Compound; Space group; Case; Functional; Remark; Result; observed
zinc tin trioxide (ZnSnO3); C2/m; (001) surface, 17.7 Å slab; DFT-PBEsol; -; ionization potential 7.7 eV; -
Cs2TeI6; Fm-3m; (111) surface, 13.4 Å film; DFT-r2SCAN; -; electron affinity 4.2 eV; -
Au4N3F3; C2; (100) surface, 13.4 Å slab; DFT-r2SCAN; doubtful: it includes the strain energy of another functional's geometry; surface energy 0.7 J/m²; -
W3GeSi5; C2; (001) surface, 13.3 Å slab; DFT-PBEsol; -; calculated band gap 0.0 eV; -
Ni3Sn; Pmmn; (100) surface, 6.4 Å slab; DFT-PBE; -; "mean distance to the nearest neighbour 2.569 Å; distance between the film's outermost nuclei 4.554 Å; shortest distance between two atoms 2.538 Å"; -
Hf3Ge2; P4/mbm; (100) surface, 14.2 Å slab; DFT-PBEsol; -; work function 3.9 eV; -
Ge2BiSbTe2Se3; Cm; -; DFT-r2SCAN; doubtful: it includes the strain energy of another functional's geometry; energy of mixing from Ge2BiSbTe5 and Ge2BiSbSe5 in the Cm structure -1.329 meV/atom; -
ordered Mg0.75Zn0.25O; Pm-3m; neutral Va_{Mg} center, supercell size: 32 atoms, reference: pure elements; MACE-MPA-0+D3(BJ) (machine-learned potential); -; formation energy 6.6 eV; -
ordered Ge0.25Si0.75O2; Cmmm; (100) surface, 9.1 Å slab; PBEsol+D3(BJ); -; ionization potential 7.7 eV; -
wolframite-type scandium orthoniobate; -; (001) surface, 5.1 Å slab; DFT-r2SCAN; -; "mean distance to the nearest neighbour 1.895 Å; distance between the film's outermost nuclei 4.191 Å; shortest distance between two atoms 1.808 Å"; -
ordered Sn0.5Ge0.5Se; -; ultrathin sheet; rSCAN; doubtful; electron affinity 3.6 eV; -
1T-SnSe2; P-3m1; sheet, 1 layer; r²SCAN+rVV10; doubtful: it includes the strain energy of another functional's geometry; formation energy -0.4 eV per atom; -
δ-tungsten mononitride; P-6m2; (11-20) surface, 5.7 Å slab; vdW-DF-C09; -; calculated band gap 0.0 eV; -
ordered Sn0.5Ge0.5Te0.75Se0.25; Cm; -; PET-OMat-S (machine-learned potential); -; bulk modulus 28 GPa; -
TaNb3O10; Pm; -; MACE-MPA-0 (machine-learned potential); -; energy of mixing from Ta2O5 and Nb2O5 in the Pbam structure 0.290 meV/atom; -
wurtzite boron nitride; -; -; DFT-PBEsol; -; volume 6 Å³ per atom; BN (F-43m): volume = 5.91 Å³/atom (diffraction)